Calculated properties

At the r²SCAN+rVV10 level, CdGa2TeSe3 (P1) shows a volume of 27.1 Å3/atom.
According to r²SCAN+rVV10, Na<sub>3</sub>LiU<sub>3</sub>Se<sub>8</sub> (R-3m, no. 166) has a volume of 26.6 Å3/atom.
According to r2SCAN, CsNa<sub>4</sub>Au<sub>3</sub>F<sub>12</sub> (Im-3, no. 204) has a volume of 14.9 Å3/atom.
According to r²SCAN+U, NaCu<sub>2</sub>AmF<sub>8</sub> (I422, no. 97) has a volume of 12.8 Å3/atom.
According to r2SCAN, Hf<sub>2</sub>ZrCo<sub>9</sub> (R-3m, no. 166) has a volume of 13.2 Å3/atom.
According to r²SCAN+rVV10, ordered TmSI<sub>0.5</sub>Cl<sub>0.5</sub> (Pmm2, no. 25) has a volume of 28.8 Å3/atom.
At the r2SCAN level, Ag<sub>2</sub>Mo<sub>2</sub>O<sub>7</sub> (C2/m, no. 12) shows a volume of 15.7 Å3/atom. In the lab, Ag2Mo2O7 (P-1) shows a volume of 13.36 Å³/atom (diffraction).
According to r2SCAN, Sc<sub>8</sub>RuBi<sub>2</sub> (Immm, no. 71) has a volume of 22.9 Å3/atom.